Computed values

crystal & symmetry & case & experiment & method & remark & result \\
\hline
hexagonal YGaO$_{3}$ & P6$_{3}$cm & Se at the Ga position, 1 in 6 & - & DSH & doubtful: differences from other cells or methods may come from unequal k-meshes, smearings or other settings & largest spin moment on one atom 0.245 μB \\
Cu$_{2}$C$_{3}$S$_{3}$ & P$\bar{1}$ & - & - & HSE06 & - & formation energy 0.0 eV/atom \\
La$_{3}$Cu$_{8}$Zn & P3m1 & - & - & r²SCAN & - & lattice constant a 5.261 Å; lattice constant c 8.578 Å \\
PbBiO2Cl & Cmcm & - & optical gap = 2.45 eV (at an unstated temperature, by diffuse reflectance, on a powder) & HSEsol & - & calculated band gap 3.0 eV \\
Zr$_{2}$NiZn$_{3}$(10$\bar{1}$0) & P6$_{3}$/mmc & 8.8 Å film & - & HSE06 & - & net magnetic moment 0.3 μB/atom \\
Rb$_{2}$NbI$_{6}$ & Fm$\bar{3}$m & - & - & PET-OMAD-S (machine-learned potential) & - & Poisson's ratio (Hill average) 0.284; longitudinal speed of sound in a polycrystal 2.145 km/s; transverse speed of sound in a polycrystal 1.179 km/s; elastic Debye temperature 115.2 K \\
BaCaSnAsP & Cmc2$_{1}$ & - & - & MACE-MPA-0 (machine-learned potential) & - & bulk modulus 35 GPa \\
PtCu$_{3}$Zn$_{4}$ & Pmma & neutral Zn-on-Pt antisite, 32-atom cell & - & r²SCAN+SOC & - & density of states within about 0.4 eV of the Fermi level 0.272 states/eV per atom \\
cesium dibromoiodide(11$\bar{2}$0) & R$\bar{3}$m & 6.4 Å film & - & r²SCAN+SOC & doubtful: it includes the strain energy of another functional's geometry & surface energy 0.1 J/m2 \\
B20 nickel monosilicide & - & Cu at the Si position, 1 in 16 & - & r²SCAN+SOC & - & substitution energy -1.2 eV \\
L10 AuCu & P4/mmm & - & - & LDA & - & density of states within about 0.4 eV of the Fermi level 0.284 states/eV per atom \\
Ga7NP2As4 & P1 & neutral Ga vacancy (site 4 of 7), 28-atom cell, from the pure elements & - & HSE06 & doubtful: it includes the strain energy of another functional's geometry & formation energy 4.2 eV \\